compound & space group & method & result & lab value \\
\hline
BaCaAs$_{2}$O$_{7}$ & P2$_{1}$/c & HSE06 & theoretical least direct gap 5.82 eV & - \\
Ca$_{2}$MgAsI$_{3}$ & P3m1 & HSE06+D3 & theoretical least direct gap 2.57 eV; density 4.11 g/cm³; energy above competing phases 99 meV/atom & - \\
Na$_{2}$PdTeSe & Cmc2$_{1}$ & HSE06 & theoretical least direct gap 1.84 eV & - \\
Cs$_{3}$BiBr$_{6}$ (cesium hexabromobismuthate(III)) & P2$_{1}$/c & HSE06 & theoretical least direct gap 4.48 eV & - \\
PbO & Ibam & HSE06 & theoretical least direct gap 3.25 eV & PbO (P4/nmm): smallest direct gap 2.84 eV (300 K, optical absorption) \\
AuInO$_{2}$ & P6$_{3}$/mmc & HSE06 & theoretical least direct gap 2.47 eV & - \\
chalcopyrite CdSnP2 & I-42d & HSE06 & theoretical least direct gap 1.20 eV & band gap 1.16 eV (chalcopyrite) \\
KLi$_{5}$Se$_{3}$ & Imm2 & HSE06 & theoretical least direct gap 3.09 eV & - \\
Hg$_{3}$ZrTe$_{2}$Br$_{6}$ & P2$_{1}$/c & HSE06 & theoretical least direct gap 3.20 eV & - \\
NaBiTi$_{2}$O$_{6}$ (sodium bismuth titanate) & R3 & HSE06 & theoretical least direct gap 4.14 eV & Na0.5Bi0.5TiO3 (alloy, R3c): optical gap 3.03 eV (ceramic, direct-gap Tauc extrapolation, UV-visible Tauc plot) \\
BiSbIBr & C2/m & HSE06 & theoretical least direct gap 1.15 eV & - \\
CdSnO3 & Pnma & HSE06 & theoretical least direct gap 2.61 eV; theoretical band gap with spin-orbit coupling 2.61 eV; density 7.68 g/cm³; energy above competing phases 29 meV/atom & band gap 3.0 eV (powder), density 7.615 g/cm³ (perovskite type, X-ray cell volume) \\
ScSeCl & Pmmn & HSE06 & theoretical least direct gap 2.33 eV & - \\
BiCl$_{3}$ (bismuth chloride) & Cmcm & HSE06 & theoretical least direct gap 3.86 eV & - \\
CeNH & P4/nmm & r2SCAN+rVV10 & theoretical least direct gap 1.34 eV & - \\
Tl$_{5}$BiGe$_{2}$I$_{12}$ & R3 & HSE06 & theoretical least direct gap 2.46 eV & - \\